First-principles data

Q: What does MACE-MPA-0 (machine-learned potential) give for BaPtInSn2 (Imm2, #44) (remark: without LO-TO splitting)?
A: The top optical phonon is 161 cm-1.

Task: estimate the r2SCAN result for Mg2CdHgZn2Te6 (P2, #3).
Answer: energy of formation -0.54 eV/atom

Q: What does HISS give for Ag3AuSn2 (P-3m1, #164)?
A: The volume is 20.1 Å³/atom.

Q: What does SevenNet-0 (machine-learned potential) give for LiZrAsO5 (C2/c, #15)?
A: The lowest optical phonon at the zone centre (negative if imaginary) is -144.9 cm⁻¹.

Q: What does WC give for Co4PtAl5 (P4/mmm, #123) (applied [110]–[001] shear of +2.25%)?
A: The density of states within about 0.2 eV of the Fermi level is 0.347 states/eV per atom.

Task: estimate the PBEsol result for LaLuAg2Cu2Zn6 (Imm2, #44).
Answer: density of states within about 0.4 eV of the Fermi level 0.462 states/eV per atom

Q: What does r2SCAN give for NiCu3 (Cmmm, #65)?
A: The phonon-limited resistivity at 300 K is 2.9 μΩ cm.
As measured, Cu0.75Ni0.25 (alloy, Fm-3m) has a resistivity of 30.6 μΩ cm (polycrystal, 293 K, annealed, nominal composition).

Q: What does WC give for YSc3In2N6 (P2/m, #10)?
A: The mean electron mass is 0.27 m_e.

Task: estimate the HSE06 result for Hg2Mg2Se3Te (P-4m2) (+1.6% biaxial strain in the (100) plane) (remark: without LO-TO splitting).
Answer: top optical phonon 292 cm-1

Task: estimate the GAM result for monoclinic NiP2.
Answer: volume 14.9 Å³/atom
Measurements on NiP2 (C2/c) find a volume of 14.59 Å³/atom (diffraction).

Q: What does PBEsol give for YLuBiO2 (I4mm, #107)?
A: The lowest optical phonon at the zone centre (negative if imaginary) is 55.82 cm⁻¹.

Q: What does HSE12s give for ordered Ge1.5Si1.5C (Pmm2, #25) (external pressure of 6 GPa)?
A: The lowest optical phonon at the zone centre (negative if imaginary) is 88.02 cm⁻¹.

Task: estimate the r2SCAN result for YIr2B2C (I4/mmm, #139).
Answer: phonon-limited resistivity at 300 K 14.6 μΩ cm

Task: estimate the r2SCAN+rVV10 result for ScGaAl2N4 (Cmmm, #65).
Answer: volume 9.4 Å³/atom

Q: What does HSE06 give for Hf2ZrCN2 (P3m1, #156) (remark: without LO-TO splitting)?
A: The top optical phonon is 614 cm-1.

Task: estimate the PBEsol result for MgMoSe4 (P2/c).
Answer: bulk modulus 53 GPa

Q: What does PET-MAD-S 1.6 (machine-learned potential) give for CaSb (P63/mmc)?
A: The energy of formation is -1.08 eV/atom.

Q: What does r2SCAN+D3(BJ) give for ordered InSe0.75S0.25 (Pm, #6)?
A: The mean electron mass is 0.13 m_e.

Task: estimate the PBEsol result for In3BN2P2 (P-4m2).
Answer: density of states within about 0.2 eV of the Fermi level 0.123 states/eV per atom

Q: What does LDA give for NiCu2 (P-3m1)?
A: The density of states within about 0.2 eV of the Fermi level is 0.598 states/eV per atom and the mean Fermi velocity is 4.713 10⁵ m/s.

Task: estimate the r2SCAN+rVV10 result for BeTe (P-3m1, #164).
Answer: volume 23.7 Å³/atom

Q: What does MACE-MPA-0 (machine-learned potential) give for SnGe6C (P3m1)?
A: The lowest optical phonon at the zone centre (negative if imaginary) is 37.77 cm⁻¹.

Task: estimate the PET-OMat-S (machine-learned potential) result for ordered Sn0.5Si0.5S2 (I-4, #82).
Answer: energy of formation -0.50 eV/atom

Q: What does PET-OMAD-S (machine-learned potential) give for CuHg2AlSeS3 (Cm, #8)?
A: The volume is 22.2 Å³/atom.

Q: What does PBE0 give for Mg6SSe2Te3 (Pm, #6) (biaxially strained by -2.4% in the (100) plane)?
A: The calculated band gap is 3.36 eV.

Q: What does r2SCAN give for Sc6CuAuIn4 (I4/mmm, #139) (biaxially strained by -1.5% in the (001) plane) (remark: without LO-TO splitting)?
A: The top optical phonon is 253 cm-1.

Task: estimate the optPBE-vdW result for MgTiCu4 (F-43m, #216) (cell parameters taken from MgHfCu4) (remark: without LO-TO splitting).
Answer: top optical phonon 298 cm-1

Q: What does HSE06 give for SrVO2 (C2/m, #12) (remark: doubtful)?
A: The hole mass (harmonic mean over directions) is 3.154 m_e.

Task: estimate the HSE06 result for FePt4 (I4/m, #87).
Answer: net moment 1.05 μB/atom

Q: What does PBEsol give for TaWIr6 (P4/mmm)?
A: The phonon-limited resistivity at 300 K is 10.1 μΩ cm.

Task: estimate the r2SCAN result for ordered Sn0.5Ge0.5 (P3m1, #156) (biaxially strained by -0.75% in the (11-20) plane).
Answer: lattice constant a 4.301 Å, lattice constant c 14.14 Å, density 5.576 g/cm³, mean distance to the nearest neighbour 2.596 Å, shortest distance from Ge to its first shell of neighbours 2.466 Å and longest distance from Ge to its first shell of neighbours 2.650 Å

Task: estimate the PBEsol result for MgZn3S2Se2 (R3m) (-0.5% uniaxial strain along [0001]).
Answer: static permittivity 9.0